Measurements on NaSb (P21/c) find a formation enthalpy of -62.75 kJ/mol (298.15 K, National Bureau of Standards selected value).
Q: What does r2SCAN+rVV10 give for NaSb (space group P21/c)?
A: The formation energy from the elements is -0.4 eV per atom.

Q: What does r²SCAN give for Ge5Pt4 (space group P21/m)?
A: The formation energy from the elements is -0.4 eV per atom.

Q: What does r²SCAN give for ReRuIr2 (space group P-6m2)?
A: The formation energy from the elements is -0.1 eV per atom.

Task: estimate the r²SCAN result for Nb15Al3Sn2 (space group R-3).
Answer: formation energy from the elements -0.2 eV per atom

Task: estimate the r2SCAN+rVV10 result for KNbO2 (space group P63/mmc).
Answer: formation energy from the elements -2.4 eV per atom

Q: What does r²SCAN give for Nb2MoO6 (space group Pbcn)?
A: The formation energy from the elements is -2.6 eV per atom.

Task: estimate the r²SCAN result for Ag3O4PdY (space group C2/m).
Answer: formation energy from the elements -1.2 eV per atom

Q: What does r²SCAN give for Cr2Cu5Ga3 (space group R3m)?
A: The formation energy from the elements is 0.0 eV per atom.

Task: estimate the r2SCAN+rVV10 result for SSc2Te2 (space group C2/m).
Answer: formation energy from the elements -1.7 eV per atom

Q: What does r²SCAN give for Al2MoTi (space group P21/m)?
A: The formation energy from the elements is -0.4 eV per atom.

Q: What does r²SCAN give for Ba3Nb16O23 (space group Cmmm)?
A: The formation energy from the elements is -2.6 eV per atom.

Q: What does r²SCAN give for GaN4Ti3 (space group R-3m)?
A: The formation energy from the elements is -1.4 eV per atom.

Q: What does r2SCAN+rVV10 give for VBSeS3 (space group C2/m)?
A: The formation energy from the elements is -0.6 eV per atom.

Q: What does r²SCAN give for Ga2MoO6 (space group P63/mcm)?
A: The formation energy from the elements is -1.9 eV per atom.

Q: What does r2SCAN+U give for AlVBO5 (space group P21/c)?
A: The formation energy from the elements is -2.8 eV per atom.

Task: estimate the r²SCAN result for Fe2Si3Tb3 (space group Cmcm).
Answer: formation energy from the elements -0.6 eV per atom